Calculated properties

crystal & symmetry & case & measured & functional & remark & formation energy [eV/atom] \\
\hline
orthorhombic NbZr$_{2}$Ta$_{5}$Si$_{4}$ & Cmm2, orthorhombic & - & - & revTPSS & doubtful: it includes the strain energy of another functional's geometry & -0.69 \\
LiScN2I2 & P21/c & - & - & DFT-PBE & - & -0.93 \\
black zinc diphosphide & - & - & ZnP2 (phase not stated): formation enthalpy = -101.7 kJ/mol (298 K, relative to white phosphorus) & DFT-PBE & - & -0.26 \\
tetragonal La$_{2}$CoTi$_{3}$O$_{10}$ & I$\bar{4}$m2, tetragonal & - & - & PBE+U & - & -3.38 \\
rhombohedral Sr$_{2}$BiTaO$_{6}$ & R$\bar{3}$, rhombohedral & - & - & vdW-DF-cx & - & -2.88 \\
monoclinic In$_{2}$GaAsSb$_{2}$ & C2, monoclinic & ordered C2 structure with 56% unlike-atom pairs & - & PET-MAD-S 1.6 (machine-learned potential) & - & -0.02 \\
rhombohedral V$_{2}$WMo$_{2}$C$_{5}$ & R$\bar{3}$m, rhombohedral & - & - & DFT-PBEsol & - & -0.14 \\
orthorhombic SrPbTiSnO$_{6}$ & Pmmm, orthorhombic & - & - & MACE-MPA-0 (machine-learned potential) & - & -2.39 \\
cubic KPb$_{2}$ & Fd$\bar{3}$m, cubic & - & - & PBE+D3(BJ) & - & -0.16 \\
RuCoNi2 & P-6m2 & - & - & TPSS & doubtful: it includes the strain energy of another functional's geometry & 0.14 \\
rhombohedral ordered ZnS$_{0.5}$Se$_{0.5}$ & R3m, rhombohedral & - & - & DFT (LDA) & doubtful: it includes the strain energy of another functional's geometry & -0.77 \\
Sr2TiMnO6 & P4/mmm & - & - & DFT-PBE & not the ground state; doubtful: it includes the strain energy of another functional's geometry & -2.63 \\
rhombohedral Ru$_{5}$Ir & R32, rhombohedral & - & - & vdW-DF-C09 & - & -0.04 \\
CuAlO2 & P3m1 & - & - & DFT-PBEsol & - & -1.65 \\
rhombohedral potassium iodate & - & relaxed from R3 & KIO3 (P1): formation enthalpy = -501.4 kJ/mol (298 K) & PBE+D3 & - & -0.86 \\
tetragonal ordered Ta$_{0.5}$Nb$_{0.5}$Te$_{4}$ & P422, tetragonal & - & - & DFT (LDA) & - & -0.25 \\
trigonal Rb$_{2}$CuAsCl$_{6}$ & P$\bar{3}$m1, trigonal & - & - & DFT-PBEsol & - & -1.21 \\
trigonal SnZrNb$_{2}$S$_{8}$ & P3m1, trigonal & - & - & DFT (LDA) & doubtful: it includes the strain energy of another functional's geometry & -1.10 \\
rhombohedral Na$_{2}$Cl$_{3}$ & R$\bar{3}$c, rhombohedral & - & - & revPBE & doubtful: it includes the strain energy of another functional's geometry & -1.24 \\
trigonal ordered MgS$_{0.875}$Se$_{0.125}$ & P3m1, trigonal & - & - & MACE-MPA-0 (machine-learned potential) & - & -1.40 \\
CaF2-type platinum dialuminide & - & - & formation enthalpy = -252 kJ/mol (quoted from the de Boer and Pretorius compilations) & DFT-PBEsol & - & -0.85 \\
trigonal InGa$_{4}$AlN$_{6}$ & P3m1, trigonal & - & - & MACE-MPA-0 (machine-learned potential) & - & -0.55 \\
NbN & P63mc & - & NbN (phase not stated): formation enthalpy = -56.2 kcal/mol (298 K) & SevenNet-l3i5 (machine-learned potential) & - & -0.73 \\
KCoZr2F11 & C2/m & - & - & PBE+U & - & -3.64 \\
cubic Mn$_{3}$InN & Pm$\bar{3}$m, cubic & - & - & DFT-PBEsol & - & -0.25 \\
Co3TlN & #221 & ferromagnetic order & - & DFT-PBEsol & - & 0.04 \\
PbSrTiZrO6 & F-43m & - & - & DFT-PBEsol & - & -2.90 \\
rhombohedral Hf$_{4}$MoN$_{5}$ & R$\bar{3}$m, rhombohedral & - & - & WC & doubtful: it includes the strain energy of another functional's geometry & -1.58 \\
PdAg7 & Pmm2 & - & - & DFT-PBEsol & - & -0.01 \\
RuPtGeSi & P21 & - & - & PET-OMat-S (machine-learned potential) & - & -0.40 \\
monoclinic La$_{2}$YScO$_{6}$ & Pm, monoclinic & - & - & SevenNet-l3i5 (machine-learned potential) & - & -3.43 \\
KLuSn2O6 & Amm2 & - & - & DFT-PBE & - & -2.02 \\